Bi2 Se2 Te1 (Immm); r2SCAN+D3(BJ); volume: 33.4 Å³/atom; vs measured: Bi2 Se2 Te1 (R-3m): volume 29.43 Å³/atom (diffraction)
Hg2 Mg1 S1 Te2 (Cm); DFT-HSE06; calculated widest gap near the Fermi level: 0.851 eV; calculated gap between filled and empty levels: 0.851 eV
(110)-oriented Ga1 Pt2 Sb1 Ti2 surface (I-42d), d_slab = 10.7 Å; DFT-r2SCAN; surface energy: 1.81 J/m2
TaRu5Al4 (P4/mmm), neutral Ru-on-Ta antisite, 40-atom cell, from the pure elements; SG4 (remark: doubtful: it includes the strain energy of another functional's geometry); formation energy: 2.24 eV
Bi3 Fe3 O12 Pb1 Ti1 (P1); DFT (LDA) (remark: not the ground state; doubtful: the moment doesn't fit the electron count, so bands are partly filled on this k-mesh); largest spin moment on one atom: 3.762 μB
O1 Sc2 Zr1 (Cmmm); r2SCAN+rVV10; density of states within about 0.4 eV of the Fermi level: 0.840 states/eV per atom
Au1 Ni4 Pd7 Zn4 (Fd-3m), two widely spaced dopants; DFT-PBEsol; shortest distance between the two Au atoms: 5.165 Å
Ga1 In1 Te1 (P3m1); TM; density of states within about 0.2 eV of the Fermi level: 0.335 states/eV per atom; mean Fermi velocity: 7.864 10⁵ m/s